PBEsol gives Ta2IrNi8 (space group C2/m) (+0.75% biaxial strain in the (001) plane) a volume of 12 Å³/atom.

PBEsol gives PdIn2F5 (space group P4/mmm) (under biaxial strain of +2% in the (001) plane) a volume of 19 Å³/atom.

r2SCAN gives Hg7S6Te (space group R-3m) a volume of 22 Å³/atom.

Experiment gives Ag2O (Pn-3m) a volume of 17.50 Å³/atom (diffraction). PET-MAD-S 1.6 (machine-learned potential) gives disilver oxide (space group R-3m) a volume of 14 Å³/atom.

LDA gives MnTeS2 (space group R-3m) (-2% biaxial strain in the (0001) plane) a volume of 18 Å³/atom.

HSE06 predicts that PtInGa (space group P4/nmm) has a volume of 20 Å³/atom.

In the lab, CuAlO2 (R-3m) shows a volume of 10.04 Å³/atom (diffraction). LDA predicts that 3R-copper aluminum dioxide has a volume of 10 Å³/atom.

r2SCAN gives ordered Mg0.5Cd0.5S (space group P3m1) (under biaxial strain of +2% in the (10-10) plane) a volume of 24 Å³/atom.